Task: estimate the LDA (VWN) result for Ba2OTe (space group P4/nmm).
Answer: calculated smallest direct gap 1.733 eV
In the lab, it shows an optical gap of 2.93 eV (for light polarised perpendicular to c, at an unstated temperature, by optical absorption, on a thin flake of a single crystal).

Task: estimate the r2SCAN+D3(BJ) result for triclinic C4H4Cl2 (space group No. 2) (remark: doubtful).
Answer: hole mass (harmonic mean over directions) 3.648 m_e